DFT results

When Nb6AlSb (Pm-3, #200) is calculated with DFT (r2SCAN), the crystallographic density D_x is 8.16 g cm⁻³, the decomposition energy (negative if stable) is 27 meV per atom, the cohesive energy per atom is 5.86 eV per atom and the electronic DOS g(E_F) is 1.12 per eV per atom.

We ran hybrid DFT (HSE06) on K2GeSe4 (P21/c) and found that its calculated direct band gap is 2.80 eV and its calculated band gap with SOC is 2.68 eV.

When Ag16Sn7WTe8S16 (Fmm2) is calculated with r2SCAN+rVV10, the average volume per atom is 26.5 Å³/atom.

When La2Te2S (Cmc2_1, #36) is calculated with G0W0 with spin-orbit coupling, the calculated energy gap is 2.13 eV.

We ran DFT (r2SCAN) on Ti6WRh5 (Cmmm, #65) and found that its calculated energy gap is 0.00 eV.

When CaBe2P2 (P-3m1) is calculated with DFT (r2SCAN), the net magnetization is 0.00 μB per atom.

We ran r2SCAN+U on NiMnIn2O6 (P2_1/c, #14) and found that its bulk modulus K is 194 GPa.

We ran RPBE on the (001) face of La3Pd4P4 (Immm, #71) (slab: large) and found that its E_ads(H) from RPBE is -0.185 eV.

We ran DFT (r2SCAN) on RbPrTe4 (P4/nbm, #125) and found that its crystallographic density D_x is 5.41 g cm⁻³ and its decomposition energy (negative if stable) is -2 meV per atom.

We ran DFT (r2SCAN) on Rb8Ta6O19 (I4/m, #87) and found that its crystallographic density D_x is 5.38 g cm⁻³, its decomposition energy (negative if stable) is -11 meV per atom and its cohesive energy per atom is 6.02 eV per atom.

When DyGaO3 (Pnma) is calculated with the study of doping limits (r2SCAN, against HSE06's band edges), the CBM energy minus n-type Fermi-level pinning energy is 1.20 eV and the p-type pinning energy relative to the VBM is 1.09 eV.

When ReNi (Pm-3m) is calculated with DFT (r2SCAN), the average volume per atom is 12.5 Å³/atom.

We ran DFT (r2SCAN) on BaCdS2 (Pnma, #62) and found that its crystallographic density D_x is 4.77 g cm⁻³, its decomposition energy (negative if stable) is 17 meV per atom and its cohesive energy per atom is 3.87 eV per atom.

Measurements on Zr (P63/mmc) find a shear modulus of 36.3 GPa (sound velocities) and a Young's modulus of 94.5 GPa (hexagonal, 298 K). We ran r2SCAN+rVV10 on α-Zr (P63/mmc) and found that its shear modulus μ is 41 GPa and its tensile modulus is 108 GPa.

We ran DFT (r2SCAN) on ScMn2Al5 (I4/mmm, #139) and found that its maximum on-site magnetic moment is 3.09 Bohr magnetons, its volume magnetization μ_0M is 0.00 T, its magnitude of the spin polarization at the Fermi level is 0.00 % and its min(E_non-FM) − E_FM is -12 meV per magnetic atom.

We ran the study of doping limits (r2SCAN, against HSE06's band edges) on BeGa2SiN4 (I-42m, #121) and found that its CBM energy minus n-type Fermi-level pinning energy is 1.17 eV and its p-type pinning energy relative to the VBM is 1.98 eV.

We ran DFT (r2SCAN) on the (10-11) face of NaSr3NbO6 (R-3c, #167) (remark: may be polar) and found that its surface energy is 1.14 J m⁻².

We ran DFT (r2SCAN) on Pd4Au (I4/m) and found that its formation enthalpy is -0.04 eV per atom.

In the lab, TlAgTe2 (I-4m2) shows a volume of 29.23 Å³/atom (diffraction). When TlAgTe2 (P4/nmm) is calculated with DFT (r2SCAN), the average volume per atom is 30.5 Å³/atom.

We ran hybrid DFT (HSE06) on Ba15CaCu8O24 (C2, #5) and found that its calculated energy gap is 2.59 eV.

When Pr3InN (Pm-3m) is measured, the volume is 25.14 Å³/atom (diffraction). We ran DFT (r2SCAN) on antiperovskite Pr3InN and found that its average volume per atom is 26.2 Å³/atom.

When CuMgV2O7 (P2/c) is calculated with DFT (r2SCAN), the maximum on-site magnetic moment is 0.66 Bohr magnetons, the volume magnetization μ_0M is 0.00 T and the min(E_non-FM) − E_FM is -8 meV per magnetic atom.

Experiment gives BaSi (Cmcm) a volume of 30.97 Å³/atom (diffraction) and a formation enthalpy of -100.2 kJ/mol (powder, Knudsen effusion vapour pressures). When BaSi (Cmcm, #63) (compare: elements) is calculated with DFT-LDA, the volume V calculated within the local density approximation (LDA) is 29.10 Å³/atom and the LDA formation energy is -0.520 eV per atom.

We ran DFT (r2SCAN) on La2TaN3 (C2/c, #15) and found that its bulk modulus K is 142 GPa.